When CoPd3Ni4 [P4/mmm, #123] is calculated with SevenNet-l3i5 (machine-learned potential), the average volume per atom is 13 Å^3/atom.
We ran HISS on LuTe [P-6m2, #187] and found that its average volume per atom is 28 Å^3/atom. When LuTe (Fm-3m) is measured, the volume is 26.48 Å³/atom (diffraction).
We ran r2SCAN+SOC on Hf2ZrGe2 [P4/mbm, #127] and found that its average volume per atom is 19 Å^3/atom.
When normal spinel MgAl2O4 (+1.5% uniaxial strain along [111]) is calculated with r2SCAN meta-GGA, the average volume per atom is 10 Å^3/atom. In experiments on unstrained MgAl2O4 (Fd-3m), the volume is 9.42 Å³/atom (diffraction).
When Hf4C3S [Cmmm, #65] is calculated with r2SCAN meta-GGA, the average volume per atom is 14 Å^3/atom.
We ran PET-MAD-S 1.6 (machine-learned potential) on RbKHgTe [F-43m, #216] and found that its average volume per atom is 38 Å^3/atom.
When ordered ZnSn0.5Si0.5Bi2 [I-4, #82] is calculated with optPBE-vdW, the average volume per atom is 34 Å^3/atom.
We ran DFT (PBEsol) on Mn3Co3Al5Ge [Cmm2] and found that its average volume per atom is 12 Å^3/atom.
We ran DFT (PBEsol) on Rh3Pt4 [Immm, #71] (at 2 GPa) and found that its average volume per atom is 14 Å^3/atom.
When MnPt7 [I4/mmm, #139] (+1% uniaxial strain along [110]) is calculated with r2SCAN meta-GGA, the average volume per atom is 15 Å^3/atom.
When ZrTi2Ta6 [C2/m, #12] is calculated with HISS, the average volume per atom is 18 Å^3/atom.
We ran PET-OMat-S (machine-learned potential) on Ba2SrRuS6 [I4/m, #87] (at 1.5 GPa) and found that its average volume per atom is 25 Å^3/atom.
When Zn2InSb2 [I4/mmm, #139] is calculated with r2SCAN+SOC, the average volume per atom is 25 Å^3/atom.
We ran HSE06+D3(BJ) on ordered Ta0.5Nb0.5S0.5Se1.5 [P-3m1, #164] (at 8 GPa) and found that its average volume per atom is 18 Å^3/atom.
We ran rev-vdW-DF2 on Zr3TiS2Se6 [C2/m] and found that its average volume per atom is 24 Å^3/atom.
When Mg6Si2NF [Fm-3m, #225] is calculated with PET-MAD-S 1.6 (machine-learned potential), the average volume per atom is 15 Å^3/atom.
When ordered In0.5Ga0.25Al0.25N [Amm2, #38] is calculated with PET-OMat-S (machine-learned potential), the average volume per atom is 13 Å^3/atom.
We ran PET-OMAD-S (machine-learned potential) on Sr2CdAg4Ga3 [P-4m2, #115] and found that its average volume per atom is 22 Å^3/atom.
When ZrSnS4 [P-4m2] (-1% uniaxial strain along [001]) is calculated with PET-MAD-S 1.6+D3(BJ) (machine-learned potential), the average volume per atom is 23 Å^3/atom.
We ran r2SCAN meta-GGA on Nb3MoRu2 [P4/mmm, #123] (-2% biaxial strain in the (001) plane) and found that its average volume per atom is 16 Å^3/atom.
When PtNiGe2 [Pm, #6] (+1.2% biaxial strain in the (100) plane) is calculated with DFT (PBEsol), the average volume per atom is 15 Å^3/atom.
We ran MACE-MPA-0 (machine-learned potential) on YAl2BP4 [Imm2, #44] and found that its average volume per atom is 20 Å^3/atom.
We ran SCAN+rVV10 on AuIn2SnBi [P3m1] (+3% biaxial strain in the (0001) plane) and found that its average volume per atom is 27 Å^3/atom.
When LaCo2Zn2 [I4/mmm] is calculated with r2SCAN meta-GGA, the average volume per atom is 17 Å^3/atom.